formula & symmetry & system & method & remark & result & observed \\
\hline
Sr2TiSnS6 & P-3m1 & - & mBJ & - & conduction-band effective mass 0.70 m₀ & - \\
orthorhombic Ba$_3$Ti$_2$SnO$_9$ (barium titanium tin oxide) & No. 65 & +1.5% biaxial strain in (010), no Poisson relaxation & SevenNet-0 (machine-learned potential) & - & strain energy E$_s$ 6.881 meV per atom; average in-plane normal stress (+ tensile, − compressive) 5.190 GPa & - \\
tetragonal MgSnO$_2$ (magnesium tin oxide) & No. 129 & - & DFT (PBEsol) & doubtful: it includes the strain energy of another functional's geometry & enthalpy of formation -1.8 eV/atom & - \\
monoclinic Ag$_6$STeCl$_2$ & No. 5 & - & HSE06@PBE & - & computed minimum direct energy gap 1.407 eV & - \\
trigonal Al$_4$Te$_2$SeS & No. 156 & - & GW (G₀W₀@PBEsol) & - & computed minimum direct energy gap 2.070 eV & - \\
orthorhombic Rb$_3$LiGe$_4$ (rubidium lithium germanide) & No. 62 & cell parameters taken from K$_3$LiGe$_4$ & HSE06 hybrid DFT & - & computed minimum direct energy gap 1.835 eV & - \\
trigonal MgZn$_3$O$_4$ (magnesium zinc oxide) & No. 156 & +2.4% biaxial strain in (11-20), no Poisson relaxation & PBE0@PBE & - & computed electronic band gap 3.6 eV & MgZn3O4 (alloy, P63mc): band gap = 3.83 eV (film, optical absorption) \\
hexagonal WSi (tungsten silicide) & No. 187 & - & RPBE & - & volume per atom 15 Å3/atom & - \\
NbSSe & P-6m2 & +1.5% biaxial strain in the (0001) plane & GFN1-xTB (tight binding) & - & volume per atom 17 Å3/atom & - \\
rhombohedral PdSnSb$_2$ (palladium tin antimonide) & No. 160 & - & PET-OMat-S (machine-learned potential) & - & volume per atom 32 Å3/atom & - \\
fluorite-type PtSn2 & Fm-3m & - & optB86b-vdW & - & B$_0$ 99 GPa & - \\
rhombohedral CaY$_2$CrO$_6$ (calcium yttrium chromium oxide) & No. 148 & external pressure of 12 GPa & DFT (PBEsol) & - & change in cell volume -8.264 % & - \\
tetragonal LaYCuS$_4$ (lanthanum yttrium copper sulfide) & No. 107 & - & PET-MAD-S 1.6 (machine-learned potential) & without LO-TO splitting & highest phonon wavenumber at q = 0 (without LO–TO splitting) 396 cm-1 & - \\
orthorhombic In$_2$Al$_2$PBi$_3$ & No. 25 & [001], [100] shear strain component = +2.25% & DFT (PBE) & - & strain energy E$_s$ 1.363 meV per atom; shear stress 0.588 GPa & - \\
cubic dicesium sodium yttrium hexachloride & No. 225 & - & GW (G₀W₀@PBE) & - & computed minimum direct energy gap 8.003 eV & - \\
cubic Pd-Li-Bi compound Pd$_2$LiBi & No. 221 & - & r2SCAN meta-GGA & - & mean density of states in a window of roughly ±0.4 eV centred on E$_F$ 0.354 states/eV per atom & - \\